Compound, Symmetry, Case, Functional, Remark, Result, measured
ZnIn2Se4, I-4, -2% biaxial strain in the (001) plane, HSE06+D3(BJ), -, theoretical band gap 1.86 eV, "unstrained ZnIn2Se4 (defect chalcopyrite, I-4): band gap 1.82 eV (photoelectric)"
Ge2Si3, Imm2, +1% uniaxial strain along [001], PBEsol, doubtful, mean electron mass 0.26 electron masses, -
HgO, P3221, -, PBE+D3(BJ), -, volume 16.9 Å³ per atom, HgO (Imm2): volume 16.13 Å³/atom (diffraction)
ordered SnS0.5Se1.5, P-3m1, +0.5% biaxial strain parallel to (0001), PBE+D3(BJ), -, "hole mass (harmonic mean over directions) 0.589 m_e; energy relative to the unstrained cell 0.438 meV/atom; mean in-plane stress, positive in tension 0.584 GPa", -
GeN4Si2, P21/m, +2% strain applied along the [010] axis, PBE+D3(BJ), -, mean electron mass 0.42 electron masses, -
HfTiBr5Cl3, P1, -1.5% biaxial strain in the (001) plane, PET-OMAD-S+D3(BJ) (machine-learned potential), -, "energy relative to the unstrained cell 1.470 meV/atom; mean in-plane stress, positive in tension -0.607 GPa", -
AlMg2Sr, P4/mmm, fixed SrMg2Tl cell, PET-MAD-S 1.6 (machine-learned potential), doubtful: it relaxed to a cell whose proportions differ from the given one's by over 8%, lowest optical phonon at the zone centre (negative if imaginary) 114.2 cm⁻¹, -
S2Se4Sn3, P-3m1, "P-3m1 ordered phase, 17% dissimilar pairs", r2SCAN+D3(BJ), -, volume 25.2 Å³ per atom, -
Mg2STe, R3m, -, RPBE, -, lowest optical phonon at the zone centre (negative if imaginary) 59.97 cm⁻¹, -
zinc-blende ScN, F-43m, -, GW (G₀W₀@PBE), -, theoretical smallest direct gap 3.501 eV, "ScN (rock-salt, Fm-3m): smallest direct gap 2.1 eV"
magnesium germanium nitride, R3m, -, PW91, -, volume 12.6 Å³ per atom, -
rhombohedral bismuth iron oxide, -, -, PBE, -, lattice constant a 5.619 Å; lattice constant c 14.01 Å; density 8.135 g/cm³; mean distance to the nearest neighbour 2.026 Å; shortest distance from Fe to its first shell of neighbours 1.955 Å; longest distance from Fe to its first shell of neighbours 2.167 Å, "a = 5.579, c = 13.869 Å (rhombohedrally distorted perovskite, ceramic, 298 K), density 8.4 g/cm³"
ordered Ga0.5Al0.5N, Pmc21, -, PBEsol, -, energy of formation -1.07 eV per atom, -
ordered ZnS0.25Se0.75, P4/mmm, -, PBEsol, -, density 6.226 g/cm³; mean distance to the nearest neighbour 2.552 Å; lattice constant a 3.682 Å; lattice constant c 10.44 Å; mean distance from the Zn site to its 6 nearest neighbours 2.606 Å, -
B20 AlPt, -, -, r2SCAN, -, volume 14.5 Å³ per atom, -
LaNO2Ti, Pmma, -, r2SCAN, -, hole mass (harmonic mean over directions) 0.498 m_e, -